Formula; Space group; Case; experiment; Functional; Remark; Calculated bandgap energy [eV]
MgZn3O4; P3m1; -2% biaxial strain parallel to (0001); Mg0.25Zn0.75O (alloy, wurtzite, P63mc): band gap = 3.8 eV (film, 300 K, optical absorption); HSE06@PBE; -; 2.99
In3GaN4; P-43m; +1.5% biaxial strain in (001), no Poisson relaxation; -; DFT-PBEsol; -; 0.00
SrMnS3; P6_3mc; -; -; DFT-r2SCAN; -; 0.00
Pb4FeRuTa2O12; I4/mmm; -3% uniaxial strain along [100]; -; DFT-r2SCAN; -; 0.00
cubic perovskite CaTiO3; -; at a pressure of 3 GPa; CaTiO3 (orthorhombic perovskite, Pnma) at ambient pressure: band gap = 3.5 eV; GW (G0W0@PBE); -; 3.45
TaNbC; P3m1; +3% biaxial strain in (11-20), no Poisson relaxation; -; DFT-PBE; -; 0.00
Sc2InN3; P-3m1; -1% biaxial strain parallel to (10-10); -; DFT (LDA); -; 0.66
GaAlN2; Cm; Cm-ordered, unlike-pair fraction 44%; -; DFT-HSE06; -; 4.05
ZrGe2SiO8; Cmm2; -; -; DFT-PBEsol; -; 2.23
TiO2-II; Pbcn; under uniaxial strain of -1% in the [001] direction; TiO2 (Pbcn): band gap = 3.18 eV (powder, nanostructure, valence-loss EELS and UV-VIS diffuse reflectance); WC; -; 2.70
SnCO4; I-4; +1.2% biaxial strain parallel to (001); -; GW (G0W0@PBE); -; 4.62
SiO2; P6_222; -; SiO2 (quartz, P3121): band gap = 9.0 eV (approximate); mBJ; -; 8.23
Si3GeO8; R-3; -; -; mBJ; -; 4.35
ilmenite-type MnSnO3; R-3; -2.25% biaxial strain in the (0001) plane; -; DFT-HSE06; -; 2.52
Y3InN4; R-3m; -; -; WC; -; 0.84
SnO; P63mc; -; SnO (P4/nmm): band gap = 0.7 eV; DFT-HSE06; -; 1.55
Mg5Zn3O8; R3m; -; -; PW91; -; 2.00
CaTi2O5; Cmcm; -; -; DFT-HSE06; -; 4.63
HfCl4; P2/c; -; -; DFT-r2SCAN; -; 4.38
TaMoO4; P2_1/c; -; -; DFT (LDA); -; 0.00
ScInN2; R-3m; under uniaxial strain of +1.5% in the [0001] direction; -; DFT-PBE; -; 1.78
SrSc2ZrO6; P4/mmm; -; -; PBE0; -; 3.29
Sb2SeTe2; -; two-dimensional structure; -; PBE0@PBE; -; 1.67
hexagonal GeSb4Te7; P-3m1; -1.6% biaxial strain in the (0001) plane; GeSb4Te7 (amorphous): optical gap = 0.5 eV (film, optical transmission); HSE06@PBE; doubtful: the step to a band edge, which was taken from another method's bands, may not hold here; 0.38